Computed values

Tl2Cd2Te3 [#44]; r2SCAN+rVV10; mean atomic volume: 32.8 Å^3/atom
Mn2CoSn3 [#65]; DFT (r2SCAN); mean atomic volume: 19.3 Å^3/atom
GdOs2B2 [#70]; DFT (r2SCAN); mean atomic volume: 14.7 Å^3/atom
YNi12 [I4/mmm]; DFT-PBE; mean atomic volume: 12.2 Å^3/atom
lithium metaborate [#92]; DFT-PBE; mean atomic volume: 7.5 Å^3/atom; vs measured: LiBO2 (P21/c): volume 9.26 Å³/atom (diffraction)
NbSbO [P4/nmm]; DFT (r2SCAN); mean atomic volume: 19.0 Å^3/atom
NbFeAs [#189]; DFT-PBE; mean atomic volume: 14.3 Å^3/atom
cesium chromium tribromide [#140]; r2SCAN+U+rVV10; mean atomic volume: 30.1 Å^3/atom; vs measured: CsCrBr3 (P63mc): volume 32.44 Å³/atom (diffraction)